First-principles data

PBE+D3(BJ) gives AsIn₂P in P-4m2, no. 115 (+1% uniaxial strain parallel to [100]) a mean atomic volume of 27.1 A^3/atom. SCAN gives AlN₂Y in R-3m, no. 166 a hole effective mass (harmonic mean over directions) of 0.471 m0. GGA-PBE predicts that ClCs₂I₅Sn in I4mm, no. 107 (2 GPa) has a relative volume variation of -15.28 %. PBE+D3(BJ) gives Hf₂Se₈SnZr in P2/m, no. 10 (in the Hf₂ZrSnS₈ lattice) a DOS within ~0.4 eV of EF of 0.170 states/eV per atom. DFT-LDA gives HfN₄VZr₂ in Pmm2, no. 25 (in the HfZr₂TiN₄ lattice) a net magnetization of 0.06 μB/atom. GGA-PBE gives Fe in Fm-3m, no. 225 (remark: doubtful) a mean atomic volume of 10.4 A^3/atom. When Fe (Im-3m) is measured, the volume is 11.76 Å³/atom (298 K, diffraction). HSE03 predicts that ScGaN2 in R-3m has a calculated lowest direct bandgap of 3.735 eV. LDA+U gives BiLiO₁₂V₄ in P-1, no. 2 (10 GPa) (remark: doubtful) a hole effective mass (harmonic mean over directions) of 0.851 m0. PET-OMat-S (machine-learned potential) predicts that B₂CoNi in Pmn2₁, no. 31 (remark: without LO-TO splitting) has a highest optical phonon frequency at Γ of 723 cm^-1. r2SCAN meta-GGA gives NbO₈Ti₃ in P2/m, no. 10 (under biaxial strain of +2% in the (010) plane) a strain-induced change in total energy of 9.533 meV atom⁻¹ and an average in-plane normal stress (+ tensile, − compressive) of 7.319 GPa. GGA-PBEsol predicts that InLa₂O₆Sc in P2₁/c, no. 14 (under biaxial strain of -1.2% in the (001) plane) (remark: doubtful) has a CBM effective mass of 0.93 m0. PET-MAD-S 1.6 (machine-learned potential) gives Nb2AsP in Imm2 (+1% biaxial strain in the (001) plane) a strain-induced change in total energy of 2.977 meV atom⁻¹ and an average in-plane normal stress (+ tensile, − compressive) of 2.824 GPa. DFT-LDA gives cubic Na3PSe4 in I-43m a softest optical mode frequency at q = 0 (negative if unstable) of 61.56 cm^-1. GGA-PBE predicts that AsGeOs₆ in R-3m, no. 166 has a calculated bandgap energy of 0.00 eV. GGA-PBEsol gives Ag₂H₆Li in P321, no. 150 a mean atomic volume of 8.9 A^3/atom. rev-vdW-DF2 predicts that PbSe₃Sn in R3m, no. 160 has an E_f of -0.37 eV/atom. PBE+D3(BJ) predicts that Be2AsI in P3m1 has a mean atomic volume of 21.1 A^3/atom. r2SCAN meta-GGA predicts that 2H-GeSi has an E_f of 0.03 eV/atom. PET-OMat-S (machine-learned potential) predicts that GeNiPtSi in P4mm, no. 99 has a softest optical mode frequency at q = 0 (negative if unstable) of 77.94 cm^-1. PBE+U predicts that Mn₂Mo₃O₁₈Sr₆ in P1, no. 1 has a largest on-site spin moment of 3.820 Bohr magnetons. GGA-PBE gives HfO₆Sr₂Zr in P4/mmm, no. 123 a mean atomic volume of 14.4 A^3/atom. GGA-PBEsol gives GeMoSi in I4mm, no. 107 (under biaxial strain of +1.2% in the (110) plane) a DOS within ~0.2 eV of EF of 0.146 states/eV per atom, a strain-induced change in total energy of 5.931 meV atom⁻¹ and an average in-plane normal stress (+ tensile, − compressive) of 5.510 GPa. GGA-PBEsol gives AlO₃Sc in Cm, no. 8 a modulus of rigidity (Hill average) of 76.15 GPa, an isotropic Young's modulus in the Voigt–Reuss–Hill (VRH) scheme of 191.0 GPa, a Poisson's ratio (Voigt–Reuss–Hill average) of 0.254, a polycrystalline longitudinal elastic wave velocity vl of 7.770 km s⁻¹ and a transverse elastic wave velocity in the polycrystal of 4.460 km s⁻¹. Experiment gives AlO3Sc (perovskite, Pnma) a shear modulus of 140 GPa (isotropic aggregate), a longitudinal speed of sound of 10.08 km/s (isotropic aggregate) and a transverse speed of sound of 5.72 km/s (isotropic aggregate). PBE+D3(BJ) gives Al₄AsGa₄N₇ in Pm, no. 6 (-0.8% uniaxial strain parallel to [100]) a calculated bandgap energy of 0.00 eV. GGA-PBE predicts that Cu in Fm-3m has a mean atomic volume of 12.0 A^3/atom. Measurements on it find a volume of 11.60 Å³/atom (diffraction). GGA-PBE predicts that LaYS3 in P3m1 (remark: without LO-TO splitting) has a highest optical phonon frequency at Γ of 279 cm^-1. GGA-PBEsol gives O₄SiZr in F-43m, no. 216 a softest optical mode frequency at q = 0 (negative if unstable) of 48.68 cm^-1, a direction-averaged optical dielectric constant of 2.317, a n∞ (orientational average) of 1.522 and a ne − no of 0.000. In experiments on O4SiZr (phase not stated), the electronic permittivity is 3.8 (from refractive index squared). In experiments on O4SiZr (zircon, I41/amd), the refractive index is 1.95 (average value) and the size of the birefringence is 0.062 (at 589 nm, hyacinth variety). RPBE gives GePt₂Si in Pmc2₁, no. 26 a DOS within ~0.2 eV of EF of 0.231 states/eV per atom. PBE+D3(BJ) predicts that Ga₄S₂SeTe in P3m1, no. 156 has an elastic stiffness c44 of 11.75 GPa and a Poisson's ratio (Voigt–Reuss–Hill average) of 0.235. revTPSS predicts that Mn₂V in P-3m1, no. 164 has a DOS at the Fermi level of 1.174 states/eV per atom and an average Fermi velocity of 3.297 10⁵ m/s. HSE06 hybrid DFT gives O₄TiZr in Pmma, no. 51 a calculated lowest direct bandgap of 3.730 eV. In the lab, O4TiZr (alloy, Pbcn) shows a band gap of 3.65 eV (diffuse reflectance at room temperature). GGA-PBEsol gives InN₂Sc in P4/mmm, no. 123 (-0.5% uniaxial strain parallel to [001]) a calculated lowest direct bandgap of 0.734 eV.